Compound, Space group, Case, Theory, Result, experimental value
nickel monosilicide, Cmmm, -, DFT-PBE, volume 11 A^3/atom, NiSi (Pnma): volume = 12.10 Å³/atom (diffraction)
Ga2Co3Mn3, P-4m2, -, revTPSS, net magnetization 1.6 μB/atom, -
ZrSe2, -, sheet, DFT-PBEsol, me* 0.33 m₀, -
In2YN3, P-3m1, -, DFT-PBE, shear modulus (VRH average) 83.78 GPa; VRH-averaged elastic modulus E 213.1 GPa; elastic tensor component C11 297.6 GPa; elastic tensor component C12 97.20 GPa; elastic tensor component C13 80.23 GPa, -
SnGe7, P3m1, -, SCAN, volume 24 A^3/atom, -
SrV2TlO6, P4/mmm, -, PBE+U, E_form -2.3 eV/atom, -
Mg2Zn4S3Se3, P3m1, -, DFT-r2SCAN, volume 22 A^3/atom, -
SnGe4SeTe4, Cm, -1% biaxial strain in the (010) plane, DFT-PBE, calculated E_gap 0.4 eV, -
Sn2AlPtLa2, Imm2, "+2.4% biaxial strain in the (001) plane, other dimensions held", DFT-PBE, mean nearest-neighbor separation 2.924 angstrom; shortest Sn–neighbor distance in the first coordination shell 2.648 angstrom; longest Sn bond length in the first coordination shell 2.685 angstrom, -
V2S2SeTe, P3m1, on the lattice of Mo2S2SeTe, PBE+D3(BJ), "near-Fermi-level density of states (DOS, window half-width ≈ 0.4 eV) 0.559 states/eV per atom; spin polarization P close to the Fermi level -25.91 %; maximum local spin moment 0.857 Bohr magnetons", -
NiFeMn, P3m1, -1.5% uniaxial strain along [0001], MEAM (force field), volume 12 A^3/atom, -
CdMgSe2, R3m, -, RPBE, volume 30 A^3/atom, -